DFT results

V₂Se₃ (P3̄1c, #163) by DFT (r2SCAN) => volumetric mass density 5.521 g/cm³, nearest-neighbor distance averaged over all atoms 2.505 angstrom, lattice parameter a 6.345 angstrom, cell length c 11.69 angstrom, mean bond length between the V site and its 6 nearest neighbours 2.562 angstrom
Cd₃Sn₂Se₂Te₃ (C2/m, #12), +0.75% biaxial strain in the (001) plane by DFT (PBEsol) => V/N 26.9 Å³/atom
Hf₂V₃Fe (R3̄m, #166) by SCAN => V/N 15.1 Å³/atom
BeSe₂ (C2/m, #12), at 2 GPa by rMS-RPBEl (remark: doubtful) => V/N 18.8 Å³/atom
Ag₄SiCS₆ (Pm, #6) by DFT (r2SCAN) => absorption edge at α = 10 μm⁻¹ 2.326 eV, reflectivity at 589 nm 26.95 %, index of refraction at 589 nm 3.145, k (589 nm) 0.205, index of refraction at 193 nm 1.762, k (193 nm) 1.498
LiC2Se2 (C2/m) by DFT (PBEsol) (remark: doubtful) => angle β between the conventional lattice vectors a and c 99.44 °
Cd4SeSPo2 (Aem2) by hybrid DFT (HSE06) => E_f -0.57 eV atom⁻¹
TaNbAsO₇F (Amm2, #38), on the lattice of TaNbSbO7F by DFT (PBEsol) => DOS near EF (about ±0.4 eV) 0.214 states/eV per atom
K₄HF₃ (Pm3̄m, #221) by DFT (r2SCAN) => average electron effective mass 0.96 m_e
Ag₂CoAl₃ (P4/mmm, #123) by MACE-MPA-0 (machine-learned potential) => lowest ω_opt(Γ) (< 0 if imaginary) 51.14 cm-1
AlN (Fm3̄m, #225) by HSE12 => calculated direct band gap 7.995 eV, harmonic average of the effective mass of holes over crystal directions 0.544 m_e [observed: AlN (F-43m): smallest direct gap 5.93 eV (film, spectroscopic ellipsometry)]
ZnSb₂SeSCl₂ (Cm, #8) by DFT (PBEsol) => E_f -0.51 eV atom⁻¹